Curie-Weiss temperature: calculated and measured

hexagonal perovskite RbNiCl3
- calculated, r²SCAN+U+rVV10 fit to orders: -31 K
- calculated, r²SCAN+U: -21 K
- lab: -101 K
- lab: -100 K (polycrystal, magnetic susceptibility)

Na4IrO4 (I4/m)
- calculated, r2SCAN meta-GGA: -49 K
- lab: -74 K (fitted between 100 and 400 K, from the magnetic susceptibility, on a powder)

perovskite NaFeF3
- calculated, r²SCAN+U: -100 K
- lab: -124 K (from the magnetic susceptibility, on a powder)

Magnéli phase V5O9
- calculated, r2SCAN meta-GGA: 704 K
- lab: -18 K (fit above the metal-insulator transition)

FeSiO3 (Pbca)
- calculated, r²SCAN+U: 34 K
- lab: 30 K (orthoferrosilite, orthorhombic pyroxene)

spinel MnSc2S4
- calculated, r2SCAN meta-GGA: -42 K
- lab: -23 K (spinel)
- lab: -22.9 K
- lab: -21 K (spinel)

cubic perovskite RbMnCl3
- calculated, r²SCAN+U: -165 K
- calculated, r²SCAN+U+rVV10 fit to orders: -187 K
- calculated, r²SCAN+U fit to orders: -165 K
- lab: -263 K (cubic, high-pressure phase)

spinel ZnFe2O4 (Fd-3m)
- calculated, r²SCAN+U: -12 K
- lab: 120 K (spinel)
- lab: 100 K (spinel, approximate value, magnetic susceptibility)